{"compound": "HfZr₃N₂", "space_group": "Amm2", "method": "DFT (r2SCAN)", "mean atomic volume [Å³/atom]": 16}
{"compound": "BaSrZrMnO₆", "space_group": "F4̄3m", "method": "DFT (r2SCAN)", "remark": "not the ground state", "mean atomic volume [Å³/atom]": 13}
{"compound": "AgZnGaSe₃", "space_group": "P1", "method": "PET-OMAD-S (machine-learned potential)", "mean atomic volume [Å³/atom]": 24}
{"compound": "Hg₂ZnSe₃", "space_group": "P3m1", "method": "DFT (r2SCAN)", "mean atomic volume [Å³/atom]": 27}
{"compound": "Cs₂PtHgBr₆", "space_group": "I4/mmm", "method": "DFT (r2SCAN)", "mean atomic volume [Å³/atom]": 35}
{"compound": "Sc₆Se₂S₃", "space_group": "C2/m", "method": "DFT (r2SCAN)", "mean atomic volume [Å³/atom]": 20}
{"compound": "Mg5Sn2", "space_group": "Ibam", "method": "DFT (PBEsol)", "mean atomic volume [Å³/atom]": 23}
{"compound": "Pt₁₂SiGe₃", "space_group": "Cm", "method": "DFT (r2SCAN)", "mean atomic volume [Å³/atom]": 15}
{"compound": "Sc2TiZn3", "space_group": "P4/mmm", "method": "DFT (PBEsol)", "mean atomic volume [Å³/atom]": 17}
{"compound": "Mn₃Sb₂", "space_group": "R3̄m", "method": "SevenNet-l3i5 (machine-learned potential)", "mean atomic volume [Å³/atom]": 15}
{"compound": "SrMgLaIn", "space_group": "P4mm", "method": "DFT (r2SCAN)", "mean atomic volume [Å³/atom]": 33}
{"compound": "CoRh₂S₄", "space_group": "Fd3̄m", "method": "DFT (r2SCAN)", "mean atomic volume [Å³/atom]": 16}
{"compound": "NbAgGe₂", "space_group": "P4/nmm", "method": "DFT (PBEsol)", "mean atomic volume [Å³/atom]": 16}
{"compound": "ZrAu₂", "space_group": "I4/mmm", "method": "DFT (r2SCAN)", "mean atomic volume [Å³/atom]": 19}
{"compound": "HfIrIn", "space_group": "P-62m", "method": "DFT (PBEsol)", "mean atomic volume [Å³/atom]": 18}
{"compound": "zinc telluride", "space_group": "R3̄m", "method": "rVV10", "mean atomic volume [Å³/atom]": 29, "experiment": "ZnTe (F-43m): volume 28.22 Å³/atom (diffraction)"}
{"compound": "Mg₂GaSbN₄", "space_group": "Pmc2₁", "method": "PET-OMAD-S+D3(BJ) (machine-learned potential)", "mean atomic volume [Å³/atom]": 13}
{"compound": "Ba₄SbI₅", "space_group": "C2/m", "method": "DFT (PBEsol)", "mean atomic volume [Å³/atom]": 49}
{"compound": "YTiNbIr2", "space_group": "I-4m2", "method": "PET-OMAD-S (machine-learned potential)", "mean atomic volume [Å³/atom]": 19}
{"compound": "TaVGe", "space_group": "P6̄2m", "method": "hybrid DFT (HSE06)", "mean atomic volume [Å³/atom]": 15}
{"compound": "RuNi₂Cu₂Al₅", "space_group": "Amm2", "method": "hybrid DFT (HSE06)", "mean atomic volume [Å³/atom]": 13}
{"compound": "CaMgV₄O₁₀", "space_group": "Amm2", "method": "hybrid DFT (HSE06)", "mean atomic volume [Å³/atom]": 13}
{"compound": "Os₄Si₃Ge", "space_group": "R3", "method": "DFT (PBEsol)", "mean atomic volume [Å³/atom]": 14}
{"compound": "Ge₃Si", "space_group": "Pmm2", "method": "DFT (r2SCAN)", "mean atomic volume [Å³/atom]": 22}
{"compound": "Sr₃CaIr₂Au₂In₈", "space_group": "Cm", "method": "PET-OMat-S (machine-learned potential)", "mean atomic volume [Å³/atom]": 25}
{"compound": "nickel carbide", "space_group": "P6₃22", "method": "PET-OMat-S (machine-learned potential)", "mean atomic volume [Å³/atom]": 10}
{"compound": "BaLaGe₂", "space_group": "Cmcm", "method": "DFT (r2SCAN)", "mean atomic volume [Å³/atom]": 30}
{"compound": "calcium metasilicate", "space_group": "Cmcm", "method": "MACE-MPA-0 (machine-learned potential)", "mean atomic volume [Å³/atom]": 10, "experiment": "CaSiO3 (P-1): volume 13.36 Å³/atom (diffraction)"}
{"compound": "Mg2Si", "space_group": "Fm-3m", "method": "hybrid DFT (HSE06)", "mean atomic volume [Å³/atom]": 21, "experiment": "volume 21.34 Å³/atom (diffraction)"}
{"compound": "CaMg₅Cu₂", "space_group": "Immm", "method": "hybrid DFT (HSE06)", "mean atomic volume [Å³/atom]": 22}
{"compound": "V₈Mo", "space_group": "I4/mmm", "method": "DFT (PBEsol)", "mean atomic volume [Å³/atom]": 13}
{"compound": "Na4TaNb3Se6Te2", "space_group": "Cm", "method": "DFT (PBEsol)", "mean atomic volume [Å³/atom]": 21}